Computed values

When the TaSi3C4(11-20) surface in No. 156 (film thickness 4.7 Å) is calculated with PBEsol, the density of states within about 0.2 eV of the Fermi level is 0.222 states/eV per atom.
When Co in Fm-3m is calculated with PBEsol, the density of states within about 0.2 eV of the Fermi level is 1.144 states/eV per atom, the mean Fermi velocity is 3.727 10⁵ m/s, the spin polarisation near the Fermi level is -73.64 % and the largest spin moment on one atom is 1.586 μB. Measurements on Co (cubic close-packed (fcc), nanocrystalline, Fm-3m) find an ordered moment of 1.8 μB (film, 21.6 nm, for Co, 300 K, SQUID magnetometry).
When the tetragonal YC2(100) surface in No. 139 (film thickness 7.2 Å) is calculated with PBEsol, the density of states within about 0.2 eV of the Fermi level is 0.335 states/eV per atom.
We ran LDA (VWN) on AuCu3-type LaBi3 and found that its density of states within about 0.2 eV of the Fermi level is 0.592 states/eV per atom and its mean Fermi velocity is 7.725 10⁵ m/s.
We ran PBEsol on the ε-FeSi-type NiSi(001) surface (film thickness 4.5 Å) and found that its density of states within about 0.2 eV of the Fermi level is 0.398 states/eV per atom.
We ran r2SCAN+D4 on the (311) surface of Au in Fm-3m (8.6 Å film) and found that its density of states within about 0.2 eV of the Fermi level is 0.302 states/eV per atom.
When a (001) slab of TiSi (~10 Å thick, outermost Si replaced by V) is calculated with LDA, the density of states within about 0.2 eV of the Fermi level is 1.003 states/eV per atom, the spin polarisation near the Fermi level is -2.16 % and the largest spin moment on one atom is 0.278 μB.
We ran PBE on the PdNiSi4(11-20) surface in No. 166 (film thickness 7.9 Å) and found that its density of states within about 0.2 eV of the Fermi level is 0.277 states/eV per atom.